Calculated properties

At the HSE06 hybrid DFT level, CuScCr2Se6 [R3] (on the lattice of CuAlCr2Se6) shows a magnetization M of 0.5 μB per atom.
According to r2SCAN meta-GGA, alpha-ferric fluoride ((0001)-plane biaxial strain: +3%, cell clamped out of plane) has a magnetization M of 0.0 μB per atom.
According to revPBE, hexagonal MnTe (manganese monotelluride) [No. 194] (remark: doubtful: it relaxed to a cell whose proportions differ from the given one's by over 8%) has a magnetization M of 2.1 μB per atom.
At the revTPSS level, FeCo2Ni [P4/mmm] shows a magnetization M of 1.6 μB per atom.
According to DFT (PBE), Fe6Co2PtNi3 [Pm] has a magnetization M of 1.8 μB per atom.
At the DFT (PBEsol) level, tetragonal VPbO<sub>2</sub>Se [No. 123] shows a magnetization M of 0.2 μB per atom.
At the DFT (PBEsol) level, tetragonal Ti<sub>2</sub>Na<sub>2</sub>Sb<sub>2</sub>O [No. 139] ((001)-plane biaxial strain: +2.4%, cell clamped out of plane) shows a magnetization M of 0.1 μB per atom.
According to RPBE+U, calcite-type vanadium(III) borate [No. 167] has a magnetization M of 0.4 μB per atom. As measured, VBO3 (R-3c) has a net moment of 0.362 μB/atom (from static magnetisation).
At the PBE+U level, monoclinic Mn<sub>3</sub>LiRbO<sub>6</sub> [No. 5] shows a magnetization M of 0.5 μB per atom.
At the DFT (PBEsol) level, CsTiOSe [Pmm2] shows a magnetization M of 0.2 μB per atom.
According to DFT (PBE), a sheet of VNbS4 (+1% uniaxial strain along a shortest lattice vector) has a magnetization M of 0.3 μB per atom.
According to DFT (PBEsol), orthorhombic Au<sub>3</sub>Co<sub>3</sub>Fe<sub>2</sub> [No. 47] has a magnetization M of 1.4 μB per atom.
According to DFT (PBEsol), orthorhombic NiCo<sub>5</sub>HfGe<sub>6</sub> [No. 35] (under 15 GPa) has a magnetization M of 0.0 μB per atom.
According to DFT (PBEsol), monoclinic NiPt<sub>3</sub>Fe<sub>2</sub> [No. 10] ([001]–[010] shear strain: +4.5%) has a magnetization M of 1.3 μB per atom.
At the DFT (PBEsol) level, C14 Fe<sub>2</sub>Sc [No. 194] ((0001)-plane biaxial strain: +2%, cell clamped out of plane) shows a magnetization M of 0.9 μB per atom. In the lab, unstrained Fe2Sc (P63/mmc) shows a net moment of 0.967 μB/atom (at 4.2 K, by magnetometry).
According to r2SCAN meta-GGA, tetragonal SnCoAg [No. 139] has a magnetization M of 0.4 μB per atom.